First-principles data

scheelite-type CaMoO4, temperature: 300
functional: HSE06
κph at 300 K along the most thermally conductive direction, from the BTE at the HSE06 level: 3.01 W/m·K
directionally averaged lattice thermal conductivity κL of the isotopically pure crystal at 300 K from the HSE06 phonon BTE: 2.94 W/m·K
four-phonon scattering fraction for heat-carrying phonons at 300 K (BTE, HSE06): 7.5 %
phonon mean-free-path at a normalised accumulated thermal conductivity of 0.5 at 300 K (Peierls–Boltzmann equation, HSE06): 9.3 nm
lattice contribution to the a-axis thermal conductivity at 300 K (HSE06 + BTE): 3.01 W/m·K
BTE-calculated LTC along the b axis at 300 K using HSE06: 3.01 W/m·K
observed: thermal conductivity = 3.95 W/(m K) (in the basal plane, 295 K, quoted from Flournoy and Brixner 1965)

CuGaTe2 [P-4m2], temperature: 300
functional: HSE06
κph at 300 K along the most thermally conductive direction, from the BTE at the HSE06 level: 12.61 W/m·K
directionally averaged lattice thermal conductivity κL of the isotopically pure crystal at 300 K from the HSE06 phonon BTE: 11.87 W/m·K
four-phonon scattering fraction for heat-carrying phonons at 300 K (BTE, HSE06): 16.3 %
phonon mean-free-path at a normalised accumulated thermal conductivity of 0.5 at 300 K (Peierls–Boltzmann equation, HSE06): 133.5 nm
lattice contribution to the a-axis thermal conductivity at 300 K (HSE06 + BTE): 12.61 W/m·K
BTE-calculated LTC along the b axis at 300 K using HSE06: 12.61 W/m·K
observed: CuGaTe2 (I-42d): thermal conductivity = 5.5 W/(m K) (polycrystal, 97% dense, 300 K, absolute steady-state method)